First-principles data

MACE-MPA-0+D3(BJ) (machine-learned potential) run on KLiMgSe₂ (I4̄m2) finished: elastic constant C44 = 6.12 GPa, Poisson's ratio (Hill average) = 0.303, longitudinal speed of sound in a polycrystal = 3.909 km/s, transverse speed of sound in a polycrystal = 2.078 km/s, elastic Debye temperature = 238.1 K
DFT (PBEsol) run on Zr₂Ni₂GaSb (I4̄2d) finished: elastic constant C44 = 74.95 GPa, Poisson's ratio (Hill average) = 0.259, longitudinal speed of sound in a polycrystal = 5.647 km/s, transverse speed of sound in a polycrystal = 3.222 km/s, elastic Debye temperature = 409.6 K
PET-MAD-S 1.6 (machine-learned potential) run on NbPt₃ (P4/mmm) finished: elastic constant C44 = 90.53 GPa, Poisson's ratio (Hill average) = 0.306, longitudinal speed of sound in a polycrystal = 4.180 km/s, transverse speed of sound in a polycrystal = 2.208 km/s, elastic Debye temperature = 292.4 K
PET-MAD-S 1.6 (machine-learned potential) run on KLiBe₂As₂ (P3̄m1) finished: elastic constant C44 = 23.06 GPa, Poisson's ratio (Hill average) = 0.194, longitudinal speed of sound in a polycrystal = 5.647 km/s, transverse speed of sound in a polycrystal = 3.480 km/s, elastic Debye temperature = 427.9 K
Stillinger-Weber (force field) run on Cd₇Se₃Te₄ (R3m) finished: elastic constant C44 = 21.69 GPa, Poisson's ratio (Hill average) = 0.284, longitudinal speed of sound in a polycrystal = 3.663 km/s, transverse speed of sound in a polycrystal = 2.010 km/s, elastic Debye temperature = 212.0 K
SevenNet-0 (machine-learned potential) run on Mo₂GaC (R3m) finished: elastic constant C44 = 39.39 GPa, Poisson's ratio (Hill average) = 0.369, longitudinal speed of sound in a polycrystal = 5.389 km/s, transverse speed of sound in a polycrystal = 2.458 km/s, elastic Debye temperature = 345.7 K
PET-OMAD-S (machine-learned potential) run on WC-type vanadium mononitride (P6̄m2) finished: elastic constant C44 = 247.0 GPa, highest zone-centre vibration of the computed cell = 596.3 cm⁻¹, Poisson's ratio (Hill average) = 0.173, longitudinal speed of sound in a polycrystal = 10.04 km/s, transverse speed of sound in a polycrystal = 6.312 km/s, elastic Debye temperature = 1021 K [measured: VN (B1, Fm-3m): Debye temperature = 420 K (calorimetric, computed per mole of metal atoms, not per mole of all atoms, low-temperature specific heat); VN (Fm-3m): Poisson's ratio = 0.256 (film, VRH average of measured elastic constants)]
PET-OMat-S (machine-learned potential) run on TiPtAl2 (P4/mmm) finished: elastic constant C44 = 95.72 GPa, Poisson's ratio (Hill average) = 0.324, longitudinal speed of sound in a polycrystal = 5.021 km/s, transverse speed of sound in a polycrystal = 2.561 km/s, elastic Debye temperature = 342.6 K
PET-OMat-S (machine-learned potential) run on LaCuPdIn (R3m) finished: elastic constant C44 = 22.87 GPa, Poisson's ratio (Hill average) = 0.332, longitudinal speed of sound in a polycrystal = 3.524 km/s, transverse speed of sound in a polycrystal = 1.768 km/s, elastic Debye temperature = 210.1 K
PET-MAD-S 1.6+D3(BJ) (machine-learned potential) run on AsSeCl (P6₃mc) finished: elastic constant C44 = 13.34 GPa, Poisson's ratio (Hill average) = 0.233
SevenNet-l3i5 (machine-learned potential) run on Ag2CdPbTe4 (I-42m) finished: elastic constant C44 = 7.76 GPa, Poisson's ratio (Hill average) = 0.382, longitudinal speed of sound in a polycrystal = 2.533 km/s, transverse speed of sound in a polycrystal = 1.108 km/s, elastic Debye temperature = 112.4 K
MACE-MPA-0 (machine-learned potential) run on PtPbPO₆ (P312) finished: elastic constant C44 = 32.83 GPa, Poisson's ratio (Hill average) = 0.279, longitudinal speed of sound in a polycrystal = 4.497 km/s, transverse speed of sound in a polycrystal = 2.492 km/s, elastic Debye temperature = 349.5 K
DFT (LDA) run on NbIrSi (F4̄3m) finished: elastic constant C44 = 109.5 GPa, Poisson's ratio (Hill average) = 0.324, longitudinal speed of sound in a polycrystal = 5.785 km/s, transverse speed of sound in a polycrystal = 2.954 km/s, elastic Debye temperature = 385.6 K
MACE-MPA-0 (machine-learned potential) run on In₅GaN₅As (P3m1) finished: elastic constant C44 = 25.83 GPa, Poisson's ratio (Hill average) = 0.353, Vickers hardness (empirical estimate) = 4.754 GPa, longitudinal speed of sound in a polycrystal = 4.653 km/s, transverse speed of sound in a polycrystal = 2.219 km/s, elastic Debye temperature = 288.6 K
MACE-MPA-0 (machine-learned potential) run on Sc₂GeC (P6₃/mmc) finished: elastic constant C44 = 69.36 GPa, Poisson's ratio (Hill average) = 0.217, longitudinal speed of sound in a polycrystal = 6.540 km/s, transverse speed of sound in a polycrystal = 3.931 km/s, elastic Debye temperature = 506.3 K
DFT (r2SCAN) run on LuAl (Pm3̄m) finished: elastic constant C44 = 82.44 GPa, Poisson's ratio (Hill average) = 0.259